Simulation summary

Fe₆Al₂C (P4/mmm, tetragonal) | MACE-MPA-0 (machine-learned potential) | volume: 11.0 Å³ per atom
Au₃As (Pm3̄m, cubic) | PET-OMAD-S (machine-learned potential) | shear modulus (Hill average): 6.26 GPa | Young's modulus (Hill average): 18.50 GPa | elastic constant C11: 133.3 GPa | elastic constant C12: 126.8 GPa | elastic constant C44: 9.65 GPa | Poisson's ratio (Hill average): 0.476
2H-AgInO2 (P63/mmc), -2% biaxial strain in the (0001) plane | PET-OMAD-S+D3(BJ) (machine-learned potential) (remark: without LO-TO splitting) | top optical phonon: 664 cm⁻¹ [experiment: unstrained AgInO2 (3-layer polytype, R-3m): highest zone-centre phonon = 614 cm⁻¹ (powder, Raman)]
V₃NbC₃Si (Immm, orthorhombic) | LAK (remark: doubtful: it includes the strain energy of another functional's geometry) | energy of formation: -0.01 eV per atom